{"formula": "In3Ga3Se4Te2", "case": "isolated sheet", "xc": "r2SCAN", "remark": "doubtful", "E_vac − E_VBM [eV]": 5.7}
{"formula": "Ru6Cd5P", "sg": "Immm", "case": "5 GPa", "xc": "r2SCAN", "magnetization M [μB per atom]": 0.4}
{"formula": "WNi3", "sg": "Pm-3n", "xc": "PBEsol+DMFT", "theoretical VBM–CBM gap [eV]": 0.0}
{"formula": "Zn3CdHgSeTe4", "sg": "Pm", "case": "+3% uniaxial strain along [010]", "xc": "r2SCAN", "atomic volume [Å³/atom]": 30}
{"formula": "HfNi2Al5", "sg": "I4/mmm", "xc": "AM05", "atomic volume [Å³/atom]": 14}
{"formula": "Ti7Mo6", "sg": "R-3m", "case": "biaxial ε∥ = +0.75%, (0001) plane", "xc": "PBEsol", "density of states within about 0.4 eV of the Fermi energy [states/eV per atom]": 1.093, "E_strain [meV atom⁻¹]": 1.495, "average in-plane normal stress (+ tensile, − compressive) [GPa]": 2.255}
{"formula": "Ta5Cr4", "sg": "I4/mmm", "case": "-2% biaxial strain in the (110) plane", "xc": "r2SCAN", "perpendicular strain ε⊥ along the (110) normal [%]": 2.280}
{"formula": "MgFePd6", "sg": "P4/mmm", "case": "+2% biaxial strain in the (001) plane", "xc": "HSE06", "magnetization M [μB per atom]": 0.6}
{"formula": "C10H8N2", "sg": "P2_1/c", "case": "[001] axis strained uniaxially by +3%", "xc": "r²SCAN+D3(BJ)", "E_strain [meV atom⁻¹]": 0.203, "applied uniaxial stress (σ > 0 for tension) [GPa]": 0.160}
{"formula": "Ni3Ag2PtCu9", "sg": "Cm", "xc": "vdW-DF-C09", "remark": "doubtful: the smearing may have much effect on the result", "maximum site-projected spin moment [μB]": 0.000}
{"formula": "C5Cl2BrI2N", "sg": "P2_1/c", "xc": "HSE06+D3(BJ)", "bulk modulus B0 [GPa]": 11}
{"formula": "Nb7Cu", "sg": "I4/mmm", "xc": "LDA", "density of states within about 0.2 eV of the Fermi energy [states/eV per atom]": 1.062}
{"formula": "Pt2Al3", "sg": "P-3m1", "xc": "SevenNet-0 (machine-learned potential)", "formation energy [eV atom⁻¹]": -1.0, "experimental value": "formation enthalpy = -475 kJ/mol (quoted from the de Boer and Pretorius compilations)"}
{"formula": "Rb3NbSe3Te", "sg": "Cmc2_1", "case": "Cm ordered phase, 40% dissimilar pairs", "xc": "r2SCAN", "electron band mass [m_0]": 1.10}
{"formula": "Ag7Cu3", "sg": "C2/m", "xc": "PBEsol", "atomic volume [Å³/atom]": 15}
{"formula": "Pb4S3Te", "sg": "Amm2", "xc": "RPA@r²SCAN", "formation energy [eV atom⁻¹]": -0.6}
{"formula": "CuFeS2", "sg": "P-4m2", "xc": "PET-OMat-S (machine-learned potential)", "atomic volume [Å³/atom]": 18, "experimental value": "volume = 18.03 Å³/atom (diffraction)"}
{"formula": "C6H10O3", "sg": "P3_2", "case": "2 GPa", "xc": "r²SCAN+D3(BJ)", "minimum optical phonon frequency ω_min at the Γ point (imaginary modes negative) [cm^-1]": 41.85}
{"formula": "Ti2CuAl2", "sg": "I4mm", "case": "+1% biaxial strain in the (001) plane", "xc": "PET-MAD-S 1.6 (machine-learned potential)", "atomic volume [Å³/atom]": 15}
{"formula": "RbAlP", "sg": "C2/m", "case": "[010] axis strained uniaxially by +1.6%", "xc": "PBEsol", "hole effective mass (harmonic mean over directions) [m_0]": 0.445, "E_strain [meV atom⁻¹]": 1.156, "applied uniaxial stress (σ > 0 for tension) [GPa]": 0.966}
{"formula": "NbMoSe4", "sg": "Cmm2", "xc": "r²SCAN+rVV10", "theoretical VBM–CBM gap [eV]": 0.0}
{"formula": "CdO", "sg": "Fm-3m", "xc": "LDA", "density of states within about 0.2 eV of the Fermi energy [states/eV per atom]": 0.211, "⟨vF⟩ [10⁵ m/s]": 2.378, "G_VRH [GPa]": 58.88, "Young's modulus E in the Hill approximation [GPa]": 157.8, "elastic stiffness coefficient c11 [GPa]": 258.5, "elastic stiffness coefficient c12 [GPa]": 118.0}
{"formula": "Cs3RbSe2", "sg": "P-4m2", "xc": "PBEsol", "εs": 7}
{"formula": "HgTl2PbBr4", "sg": "C2/m", "case": "biaxial ε∥ = -0.5%, (100) plane", "xc": "GLLB-SC", "electron band mass [m_0]": 0.38}